Simulation summary

Formula  Symmetry  System  Method  Result  measured
monoclinic PtTa₅  C2/m, No. 12  -  r2SCAN  lowest optical-branch frequency at the BZ center (negative for an imaginary mode) 100.1 1/cm  -
fct PtCo  -  under uniaxial strain of +2.4% in the [110] direction, other dimensions fixed  BEEF-vdW  lowest optical-branch frequency at the BZ center (negative for an imaginary mode) 134.7 1/cm  -
hexagonal CuZr₆Si₂  P6̄2m, No. 189  -  PBEsol  lowest optical-branch frequency at the BZ center (negative for an imaginary mode) 116.2 1/cm; basal-plane resistivity due to electron-phonon scattering at 300 K 122.3 μΩ cm; phonon-limited resistivity along the c axis at 300 K 48.63 μΩ cm; electron-phonon coupling constant λ 0.550; 300 K electron mean free path 2.191 nm  -
rhombohedral TiBaO₃  R3m, No. 160  uniaxial strain ∥ [112̄0]: +1.5%  r2SCAN  lowest optical-branch frequency at the BZ center (negative for an imaginary mode) 58.94 1/cm; direction-averaged optical dielectric constant 5.218; static refractive index n(0) averaged over directions 2.284  unstrained TiBaO3 (perovskite): refractive index 2.4 (optical); unstrained TiBaO3 (tetragonal perovskite, P4mm): electronic permittivity 5.3 (single crystal, ellipsometry)
tetragonal CaPbF₄  P4/mmm, No. 123  -  r2SCAN  lowest optical-branch frequency at the BZ center (negative for an imaginary mode) 104.4 1/cm; mean phonon thermal conductivity κ_ph at a temperature of 300 K 2.827 W/mK; lattice thermal conductivity perpendicular to the c axis at 300 K 3.059 W/mK; lattice thermal conductivity parallel to c (300 K) 2.363 W/mK; average lattice thermal conductivity of the isotopically pure crystal at 300 K 2.830 W/mK  -
cubic AlZnMgSr  F4̄3m, No. 216  at 1.5 GPa  r2SCAN  lowest optical-branch frequency at the BZ center (negative for an imaginary mode) 107.1 1/cm  -
orthorhombic Au₅Ti  Cmmm, No. 65  at 10 GPa  EAM (force field)  lowest optical-branch frequency at the BZ center (negative for an imaginary mode) 79.01 1/cm  -
cubic ZnSe  -  uniaxial strain ∥ [001]: +1.5%  SOGGA  lowest optical-branch frequency at the BZ center (negative for an imaginary mode) 211.3 1/cm  -
monoclinic Ga₂AuCu₃Ca₄  Cm, No. 8  -1% biaxial strain parallel to (001)  PET-MAD-S 1.6 (machine-learned potential)  lowest optical-branch frequency at the BZ center (negative for an imaginary mode) 61.48 1/cm  -
hexagonal BiHBr₂  P6₃/mmc, No. 194  lattice parameters set to YHBr₂ values  r2SCAN+D3(BJ)  lowest optical-branch frequency at the BZ center (negative for an imaginary mode) -61.25 1/cm  -
tetragonal Cs₂TeCl₄Br₂  I4/mmm, No. 139  -  HSE06  lowest optical-branch frequency at the BZ center (negative for an imaginary mode) 23.13 1/cm  -
cubic MnSi₄  Im3̄m, No. 229  -  MACE-MPA-0 (machine-learned potential)  lowest optical-branch frequency at the BZ center (negative for an imaginary mode) -113.8 1/cm  -